Calculations on monoclinic Hg2SSe (space group Cm) (under biaxial strain of +1.6% in the (010) plane) with DFT-LDA yield a calculated band gap of 0.00 eV.
Calculations on trigonal CdZnS2 (space group P3m1) (under biaxial strain of -1% in the (0001) plane) with GGA-PBEsol yield a strain perpendicular to the (0001) plane of 0.735 %.
With r²SCAN, we obtain for a sheet of HfZrN2Br2 (+3% uniaxial strain in its plane, at right angles to a shortest lattice vector) (remark: doubtful) an ionisation energy of 6.53 eV.
With rev-vdW-DF2, we obtain for CdTeMoO6 (space group P-421m) (-1.2% biaxial strain in the (001) plane) a cell volume per atom of 13.9 Å3/atom. Experimentally, unstrained CdTeMoO6 (P-421m) has a volume of 14.07 Å³/atom (293 K, diffraction).
With r²SCAN, we obtain for rhombohedral TiRuO3 (space group R3c) (P = 5 GPa) an electron effective mass of 1.34 m₀.
Calculations on orthorhombic GaAlAs2 (space group C222) (under biaxial strain of -1.5% in the (010) plane) with GFN1-xTB (tight binding) yield a strain energy Es of 2.754 meV/atom and an average of the two in-plane principal stresses (tension taken as positive) of -1.319 GPa.
With rSCAN, we obtain for Nb (space group Im-3m) a cell volume per atom of 18.2 Å3/atom. Measurements on Nb (Im-3m) find a volume of 17.98 Å³/atom (diffraction).
Calculations on orthorhombic AgCu2Sn (space group Amm2) with MS2 yield a calculated band gap of 0.00 eV.
With GGA-PBEsol, we obtain for Mn2SeTe (space group P-6m2) (-2.4% uniaxial strain along [0001]) a unit-cell edge length a of 3.834 Å, a cell length c of 6.067 Å, a D_calc of 6.802 g/cm³, a mean nearest-neighbour (NN) spacing of 2.652 Å, a shortest center-to-vertex distance in the Mn coordination polyhedron of 2.619 Å and a largest Mn–ligand distance in the first coordination shell of 2.799 Å.
With vdW-DF-cx, we obtain for trigonal GaVCSn (space group P3m1) a magnetic moment of 0.05 Bohr magnetons per atom.
With PET-OMAD-S (machine-learned potential), we obtain for orthorhombic TiVGe4 (space group F222) (under biaxial strain of -2.4% in the (001) plane) a strain energy Es of 13.62 meV/atom and an average of the two in-plane principal stresses (tension taken as positive) of -6.460 GPa.
With PBE+D3(BJ), we obtain for orthorhombic W3MoSe8 (space group Imm2) (under biaxial strain of +0.5% in the (001) plane) a unit-cell edge length a of 3.297 Å, a cell parameter along the b axis of 25.67 Å, a cell length c of 5.675 Å, a D_calc of 8.847 g/cm³, a mean nearest-neighbour (NN) spacing of 2.533 Å and a shortest center-to-vertex distance in the W coordination polyhedron of 2.529 Å.
Calculations on trigonal SrMg2Sb2 (space group P-3m1) with GGA-PBE yield a D_calc of 4.092 g/cm³, a mean nearest-neighbour (NN) spacing of 2.995 Å, a unit-cell edge length a of 4.751 Å, a cell length c of 7.883 Å and an average of the 4 shortest interatomic distances from the Sb site of 2.900 Å. In experiments on SrMg2Sb2 (P-3m1), the density is 4.2 g/cm³ (Al2CaSi2 type, X-ray density) and a = 4.701, c = 7.822 Å (polycrystal, powder X-ray diffraction).
Calculations on rhombohedral BaGeO3 (space group R32) with GGA-PBE yield a lowest zone-center optical phonon frequency (negative if imaginary) of -196.2 cm^-1.
With GGA-PBEsol, we obtain for Na3AlCSe (space group Ima2) (-2% biaxial strain in the (001) plane) a cell volume per atom of 19.5 Å3/atom.
With GGA-PBEsol, we obtain for Ga2AlN3 (space group I-4m2) (+3% shear strain between [100] and [001]) a calculated band gap of 2.33 eV. In the lab, Ga2AlN3 (alloy, P63mc) shows a band gap of 4.09 eV (film, photoluminescence peak).